Simulation summary

Sc₂Co intermetallic in I4/mcm / DFT-LDA / average volume per atom 17.1 A^3/atom; vs measured: volume 19.04 Å³/atom (diffraction)
tetragonal U₃Si / optB86b-vdW / average volume per atom 19.0 A^3/atom; vs measured: volume 19.77 Å³/atom (diffraction)
Sm-211 (CuSm₂BaO₅) / B3LYP / average volume per atom 15.0 A^3/atom; vs measured: volume 14.42 Å³/atom (diffraction)
YbCd₆ intermetallic in I23 / revPBE+D3 / average volume per atom 21.8 A^3/atom; vs measured: volume 22.76 Å³/atom (diffraction)
ZnBaP₂O₇ in P-1 / r2SCAN0 / average volume per atom 12.9 A^3/atom; vs measured: volume 13.01 Å³/atom (diffraction)
CeTl₂P₂S₇ in P2₁/c / DFT (PBE) / average volume per atom 28.1 A^3/atom; vs measured: volume 25.06 Å³/atom (175 K, diffraction)
B2 ScPt in Pm-3m / revTPSS / average volume per atom 17.5 A^3/atom; vs measured: volume 17.48 Å³/atom (diffraction)
Ca₄LaO₁₀B₃ in Cm / r2SCAN meta-GGA / average volume per atom 12.9 A^3/atom; vs measured: volume 13.01 Å³/atom (diffraction)
ilmenite-type BiNaO₃ / r2SCAN+D4 / average volume per atom 14.1 A^3/atom; vs measured: volume 14.30 Å³/atom (diffraction)
Ba2YbTaO6 in Fm-3m / r2SCANh / average volume per atom 14.7 A^3/atom; vs measured: volume 14.77 Å³/atom (diffraction)
D03 Fe3Ga in Fm-3m / vdW-DF-cx / average volume per atom 11.5 A^3/atom; vs measured: Fe3Ga (Pm-3m): volume 12.67 Å³/atom (diffraction)
iron arsenide (Fe₂As) in P4/nmm / r2SCAN0 / average volume per atom 14.8 A^3/atom; vs measured: volume 13.10 Å³/atom (diffraction)
c-ZrO₂ / RPBE / average volume per atom 11.4 A^3/atom; vs measured: volume 10.99 Å³/atom (diffraction)
LaPdBi in F-43m / HSEsol / average volume per atom 26.6 A^3/atom
Na3Si17 in Fd-3m / RPBE / average volume per atom 20.6 A^3/atom
wakefieldite (VYO₄) / r2SCAN0 / average volume per atom 13.1 A^3/atom; vs measured: volume 13.28 Å³/atom (diffraction)